lithium hexafluoromanganate(IV) (R32, #155) by DFT-r2SCAN (remark: the magnetic order is undecided) → max. atomic moment 2.42 μB, magnetization 0.04 T, energetic preference for ferromagnetism over the lowest-lying alternative ordering 0.0 meV per magnetic atom
α-gadolinium(III) sulfide by r²SCAN+rVV10 → max. atomic moment 6.97 μB, magnetization 0.00 T, energetic preference for ferromagnetism over the lowest-lying alternative ordering -4 meV per magnetic atom
F3LiMn (R3, #146) by DFT-r2SCAN (remark: the magnetic order is undecided) → max. atomic moment 4.17 μB, magnetization 0.79 T, energetic preference for ferromagnetism over the lowest-lying alternative ordering -9 meV per magnetic atom
Fe2La2S5 (Cmc21, #36) by DFT-r2SCAN → max. atomic moment 3.39 μB, magnetization 0.00 T, energetic preference for ferromagnetism over the lowest-lying alternative ordering -13 meV per magnetic atom
chromium diiodide (Pmmn, #59) by DFT-PBE → max. atomic moment 3.56 μB, magnetization 0.00 T, energetic preference for ferromagnetism over the lowest-lying alternative ordering -21 meV per magnetic atom; vs experiment: CrI2 (Cmc21): ordered moment 2.95 μB (for Cr, 8 K, time-of-flight neutron powder diffraction)
CoNa2Te2 (Ibam, #72) by r²SCAN+rVV10 → max. atomic moment 2.17 μB, magnetization 0.00 T, energetic preference for ferromagnetism over the lowest-lying alternative ordering -428 meV per magnetic atom
FeINaO6 (P312, #149) by DFT-r2SCAN (remark: the magnetic order is undecided) → max. atomic moment 1.66 μB, magnetization 0.21 T, energetic preference for ferromagnetism over the lowest-lying alternative ordering 0.0 meV per magnetic atom
Co3NaO6 (Cm, #8) by r²SCAN+U → max. atomic moment 1.04 μB, magnetization 0.00 T, energetic preference for ferromagnetism over the lowest-lying alternative ordering -16 meV per magnetic atom
CuMg3O4 (C2/m) by DFT-r2SCAN → max. atomic moment 0.67 μB, magnetization 0.00 T, energetic preference for ferromagnetism over the lowest-lying alternative ordering -7 meV per magnetic atom
AgMn2O4 (P2/m) by r²SCAN+U (remark: the magnetic order is undecided) → max. atomic moment 3.38 μB, magnetization 0.87 T, energetic preference for ferromagnetism over the lowest-lying alternative ordering 0.0 meV per magnetic atom
Ag3F7Mn2 (I4/mmm, #139) by r²SCAN+U → max. atomic moment 4.17 μB, magnetization 0.00 T, energetic preference for ferromagnetism over the lowest-lying alternative ordering -29 meV per magnetic atom
CrF6Li3 (C2/m, #12) by r²SCAN+U → max. atomic moment 2.40 μB, magnetization 0.34 T, energetic preference for ferromagnetism over the lowest-lying alternative ordering 0.0 meV per magnetic atom
Ag2F9Na2 (C2, #5) by DFT-r2SCAN → max. atomic moment 0.37 μB, magnetization 0.00 T, energetic preference for ferromagnetism over the lowest-lying alternative ordering -3 meV per magnetic atom
RbCr2Cl5 (Cmmm) by r²SCAN+U+rVV10 → max. atomic moment 3.41 μB, magnetization 0.00 T, energetic preference for ferromagnetism over the lowest-lying alternative ordering -56 meV per magnetic atom
Mn3Co (Immm) by DFT-r2SCAN (remark: the magnetic order is undecided) → max. atomic moment 3.48 μB, magnetization 0.00 T, magnitude of the spin polarisation of the Fermi-level density of states 0.0 %, energetic preference for ferromagnetism over the lowest-lying alternative ordering -215 meV per magnetic atom
Cs2F6KNi (Fm-3m, #225) by DFT-r2SCAN (remark: the magnetic order is undecided) → max. atomic moment 0.83 μB, magnetization 0.07 T, energetic preference for ferromagnetism over the lowest-lying alternative ordering 0.0 meV per magnetic atom